Computed values

compound, symmetry, system, measured, theory, remark, work function [eV]
HfSe2, -, "neutral Va_{Se} defect in a sheet, 36 atoms/cell", -, DFT (PBEsol), -, 4.78
MoAlSi, P3212, "(0001) surface, 8.8 Å film", -, DFT-LDA, -, 4.44
Pb4Pd (110), "Ccce, no. 68", 8.8 Å thick film, -, DFT (PBEsol), -, 3.90
MoGeSi, I4mm, "(110) surface, 11.5 Å film", -, revPBE, -, 4.15
Pd2CoTi3Ge3 (110), "Amm2, no. 38", 7.1 Å thick film, -, r2SCAN meta-GGA, -, 4.20
Nb2AsP, Imm2, "(010) surface, 6.8 Å film", -, WC, -, 4.46
NaCl-type BiSc (001), -, 8.9 Å thick film, -, BLYP, -, 3.50
CuW (110), "P4/mmm, no. 123", 11.2 Å thick film, -, DFT (PBEsol), -, 4.48
L10 CuNi (110), -, 3.4 Å thick film, -, DFT-LDA, -, 5.33
Mo3Se4, "R-3m, no. 166", "2D sheet, 2-layer-thick film", -, PBE+D3(BJ), -, 4.69
WSiC2, R3m, "(11-20) surface, 7.8 Å film", -, DFT (PBEsol), -, 4.53
Pd2GeSi (001), "P21, no. 4", 10.7 Å thick film, -, DFT (PBE), "doubtful: the cells may differ in a second way, such as a distortion that only some of them made, so their differences needn't come from the stated change", 4.44
TiZrSi4 (001), "P2/c, no. 13", 8.5 Å thick film, -, r2SCAN meta-GGA, -, 3.97
SrAlGe, P-6m2, "(11-20) surface, 8.7 Å film", -, r2SCAN meta-GGA, -, 3.81
CuSr2O3 (001), "Immm, no. 71", 19.0 Å thick film, -, DFT (PBE), -, 2.19
PtTe, "R-3m, no. 166", "2D sheet, 1-layer-thick film", -, rev-vdW-DF2, -, 4.82
SnZrS2Se2, "Pm, no. 6", "2D sheet, 2-layer-thick film", -, r2SCAN meta-GGA, doubtful, 6.08
L12 Ni3Mn, Pm-3m, "(111) surface, 6.1 Å film", -, DFT (PBEsol), -, 4.96
2H-TaS2, P63/mmc, "sheet, 1 layer", TaS2 (P63/mmc): work function = 5.6 eV, DFT (PBE), -, 5.97
Y2C, -, "(11-20) film, about 7 Å thick, with La for the outermost Y", -, DFT-LDA, -, 2.57
Fe, -, "(001) film, about 7 Å thick, with Ti for the outermost Fe", -, WC, doubtful, 4.02
NiAs-type CrTe (11-20), "P63/mmc, no. 194", 8.1 Å thick film, -, HSE03, doubtful: this k-mesh is coarse for a metal, 4.44
CoMnAs (100), "Pmm2, no. 25", 12.4 Å thick film, -, DFT (PBEsol), -, 4.27
ZrN (10-10), "P63/mmc, no. 194", 5.5 Å thick film, ZrN (Fm-3m): work function = 3.9 eV, WC, -, 2.72
Ta5As4, I4/m, "(110) surface, 20.8 Å film", -, DFT (PBE), -, 4.00
Sn2AgCo (010), "Pmn21, no. 31", 20.7 Å thick film, -, WC, -, 4.39
TiTaSiGe, Pmn21, "(100) surface, 7.0 Å film", -, DFT (PBE), -, 4.30
CsCl-type IrY (110), -, 9.6 Å thick film, -, DFT-LDA, -, 3.48
Pt3Li2B (001), "P4332, no. 212", 5.1 Å thick film, -, BLYP, -, 3.93
cubic BAs, F-43m, "(110) surface, 5.1 Å film", -, DFT-LDA, -, 5.61
hexagonal close-packed Ru (0001), -, 8.5 Å thick film, "work function = 5.52 eV (single crystal, (0001) face, photoemission)", DFT (PBE), -, 5.01
Ru2YP2 (100), "I4/mmm, no. 139", 6.0 Å thick film, -, r2SCAN+SOC, -, 4.17